Computed values

formula; symmetry; method; volume [A^3/atom]; measured
AlRu4Ta3; P4/mmm; r2SCAN meta-GGA; 15.2; -
Al5ErPt3; Pnma; r2SCAN meta-GGA; 16.9; volume = 16.74 Å³/atom (293 K, diffraction)
CSe3Th4; Cmmm; r2SCAN meta-GGA; 24.8; -
K2NaNpO4; P2/m; r²SCAN+U; 16.0; -
BaCo2O8P2; R-3; r²SCAN+U; 12.2; volume = 12.15 Å³/atom (298 K, diffraction)
barium hexatitanate (BaTi6O13); P-1; r2SCAN meta-GGA; 11.5; volume = 11.44 Å³/atom (diffraction)
KRu(PO4)2; P-1; r2SCAN meta-GGA; 13.9; -
K3O6RhSc2; C2/m; r2SCAN meta-GGA; 13.2; -
AgZn8; I4/mmm; r2SCAN meta-GGA; 14.5; -
F5O7V4; P1; r²SCAN+U; 12.3; -
BaScGe; P4/nmm; r2SCAN meta-GGA; 29.7; -
FeIr2Pd; R-3m; r2SCAN meta-GGA; 13.9; -